Q: What does r2SCANh give for strontium hafnate (R-3c)?
A: The calculated widest gap near the Fermi level is 5.540 eV and the calculated gap between filled and empty levels is 5.540 eV.
In experiments on SrHfO3 (cubic perovskite, Pm-3m), the band gap is 6.1 eV.

Task: estimate the HSE result for the neutral Ar interstitial (Ar_i) in CsCuSe4 (P212121) (48-atom cell).
Answer: calculated widest gap near the Fermi level 1.899 eV and calculated gap between filled and empty levels 1.899 eV

Q: What does vdW-DF2 give for a Ti atom occupying a Ga lattice site (Ti_Ga) in TlSe-type In0.5Ga0.5Te (I4/mcm) (1 in 8)?
A: The calculated widest gap near the Fermi level is 0.220 eV and the calculated gap between filled and empty levels is 0.000 eV.

Q: What does HSE give for a substitutional B impurity at the Cu site in MgCu2SiSe4 (Pmn21, orthorhombic) (1 in 8)?
A: The calculated widest gap near the Fermi level is 1.964 eV and the calculated gap between filled and empty levels is 1.964 eV.

Q: What does N12-SX give for perovskite zinc metagermanate (Pnma)?
A: The calculated widest gap near the Fermi level is 4.224 eV and the calculated gap between filled and empty levels is 4.224 eV.

Q: What does r2SCANh give for Sb substituting for Bi (6-fold site) in SrBi2TiO6 (R3) (1 in 6)?
A: The calculated widest gap near the Fermi level is 3.468 eV and the calculated gap between filled and empty levels is 3.468 eV.

Task: estimate the HSE result for CuAlSTe (I212121).
Answer: calculated widest gap near the Fermi level 1.796 eV and calculated gap between filled and empty levels 1.796 eV

Task: estimate the HSE result for a Ge atom occupying a Ga lattice site (Ge_Ga) (next to 2 As and 2 P) in Ga3Al2P2As3 (C2) (8.33% Ge).
Answer: calculated widest gap near the Fermi level 1.839 eV and calculated gap between filled and empty levels 0.000 eV

Task: estimate the r²SCAN result for a Ta atom occupying a Gd lattice site (Ta_Gd) in fergusonite gadolinium niobate (1 in 4).
Answer: calculated widest gap near the Fermi level 2.980 eV and calculated gap between filled and empty levels 0.000 eV
As measured, GdNbO4 (C2/c) has an optical gap of 4.93 eV (from a fit that allows for excitons, at an unstated temperature, by diffuse reflectance, on a powder).

Q: What does vdW-DF-cx give for CaNiF6 (R-3)?
A: The calculated widest gap near the Fermi level is 1.809 eV and the calculated gap between filled and empty levels is 1.809 eV.

Task: estimate the HSE06+D3(BJ) result for Cu2As2ClF9 (P1) (far pair) (remark: not the ground state; doubtful).
Answer: calculated widest gap near the Fermi level 3.918 eV

Task: estimate the r2SCAN0 result for a neutral S vacancy (V_S) (site 5 of 10) in Nb3S5 (P1) (32-atom cell) (remark: doubtful).
Answer: calculated widest gap near the Fermi level 0.695 eV and calculated gap between filled and empty levels 0.695 eV

Task: estimate the HSE result for In3Ga5P8 (Cm).
Answer: calculated widest gap near the Fermi level 1.696 eV and calculated gap between filled and empty levels 1.696 eV

Task: estimate the GW (G0W0 from r2SCAN) result for a neutral Mo-on-Se antisite defect (Mo_Se) (site 4 of 4) in Mo4SSe4Te3 (Cm) (24-atom cell).
Answer: calculated widest gap near the Fermi level 0.465 eV and calculated gap between filled and empty levels 0.465 eV

Q: What does optB88-vdW give for a neutral Sn-on-Te antisite (site 3 of 3) in Sn4GeTe5 (C2/m) (30-atom cell)?
A: The calculated widest gap near the Fermi level is 0.287 eV and the calculated gap between filled and empty levels is 0.000 eV.

Q: What does GGA-PBEsol give for a H atom occupying an O lattice site (H_O) (3-fold site) in InGaO3 II (1 in 18)?
A: The calculated widest gap near the Fermi level is 2.061 eV and the calculated gap between filled and empty levels is 0.000 eV.
Experimentally, undoped InGaO3 (β-Ga2O3 type, C2/m) has a band gap of 3.3 eV (approximate).

Q: What does HSE give for a Ba atom occupying a Hf lattice site (Ba_Hf) in hafnium silicate (I41/amd) (1 in 8)?
A: The calculated widest gap near the Fermi level is 5.830 eV, the calculated gap between filled and empty levels is 0.682 eV, the net spin moment of the cell is 2 μB and the largest spin moment on one atom is 0.232 μB.
Experiment gives undoped HfSiO4 (amorphous) a band gap of 6.0 eV.

Task: estimate the PBE0 result for Cu2ZnSnSe4 (I-42m) (remark: doubtful).
Answer: calculated widest gap near the Fermi level 1.222 eV
In experiments on Cu2ZnSnSe4 (I-4), the band gap is 1.0 eV.

Q: What does r2SCAN+rVV10 give for a Zn atom occupying a Sb lattice site (Zn_Sb) in Cs3SbTe3 (R3m) (1 in 4)?
A: The calculated widest gap near the Fermi level is 1.502 eV and the calculated gap between filled and empty levels is 0.000 eV.

Task: estimate the GGA-PBEsol result for a Cl atom occupying a Se lattice site (Cl_Se) (site 3 of 3) in Mg3Zn5S5Se3 (Pm) (1 in 6).
Answer: calculated widest gap near the Fermi level 1.793 eV and calculated gap between filled and empty levels 0.000 eV

Q: What does HSE give for a Ge atom occupying a Nb lattice site (Ge_Nb) in B-niobium(V) oxide (1 in 8)?
A: The calculated widest gap near the Fermi level is 2.332 eV, the calculated gap between filled and empty levels is 2.332 eV, the net spin moment of the cell is 1 μB and the largest spin moment on one atom is 0.824 μB.
When undoped Nb2O5 (U3O8 type) is measured, the band gap is 3.3 eV.

Q: What does HSE06+D3(BJ) give for a Br atom occupying a Te lattice site (Br_Te) (site 2 of 5) in ordered Sb2S0.5Te2.5 (Pm) (1 in 20)?
A: The calculated widest gap near the Fermi level is 0.597 eV and the calculated gap between filled and empty levels is 0.000 eV.

Q: What does MS-B86bl give for CaTiN2 (Pmmn)?
A: The calculated widest gap near the Fermi level is 1.025 eV and the calculated gap between filled and empty levels is 1.025 eV.

Q: What does r²SCAN give for a Mn atom occupying an Ag lattice site (Mn_Ag) (site 2 of 2) in Ag3PSe4 (Pmn21) (1 in 12)?
A: The calculated widest gap near the Fermi level is 0.253 eV and the calculated gap between filled and empty levels is 0.253 eV.

Task: estimate the r2SCAN0 result for Zr3GeO8 (I-42m).
Answer: calculated widest gap near the Fermi level 6.864 eV and calculated gap between filled and empty levels 6.864 eV

Task: estimate the HISS result for a Co atom occupying a Cr lattice site (Co_Cr) in TlCrO2Cl2 (Pmm2) (1 in 4).
Answer: calculated widest gap near the Fermi level 1.572 eV, calculated gap between filled and empty levels 1.206 eV, net spin moment of the cell 11 μB and largest spin moment on one atom 2.656 μB

Q: What does HSE give for a neutral Cd vacancy (V_Cd) (site 3 of 3) in CdSnO2 (Pm) (24-atom cell)?
A: The calculated widest gap near the Fermi level is 1.159 eV and the calculated gap between filled and empty levels is 1.159 eV.

Task: estimate the TASK result for wurtzite indium antimonide (P63mc).
Answer: calculated widest gap near the Fermi level 0.296 eV and calculated gap between filled and empty levels 0.296 eV
Experimentally, InSb (zincblende, F-43m) has a band gap of 0.17 eV (300 K).

Task: estimate the HSE result for the neutral He interstitial (He_i) in KAgZrF6 (P312) (27-atom cell).
Answer: calculated widest gap near the Fermi level 5.540 eV and calculated gap between filled and empty levels 5.540 eV

Q: What does HSEsol give for cotunnite hafnia?
A: The calculated widest gap near the Fermi level is 4.884 eV and the calculated gap between filled and empty levels is 4.884 eV.
When HfO2 (phase not stated) is measured, the band gap is 6.0 eV.

Q: What does HSE give for a neutral Te vacancy (V_Te) (site 5 of 5) in MgZn5SeTe5 (P3m1) (36-atom cell)?
A: The calculated widest gap near the Fermi level is 1.966 eV and the calculated gap between filled and empty levels is 1.966 eV.

Q: What does r²SCAN give for Ca substituting for Sr in SrO2 (Cmcm) (1 in 12)?
A: The calculated widest gap near the Fermi level is 3.000 eV and the calculated gap between filled and empty levels is 3.000 eV.